Simulation summary

1. disodium tetrachloropalladate (Na2PdCl4) [P4/mmm]: r²SCAN+rVV10 mean atomic volume 23.1 Å3/atom [experiment: Na2PdCl4 (P4/ncc): volume = 24.56 Å³/atom (diffraction)]
2. Ba2AgFeO4 [P4/mmm]: DFT (r2SCAN) mean atomic volume 16.7 Å3/atom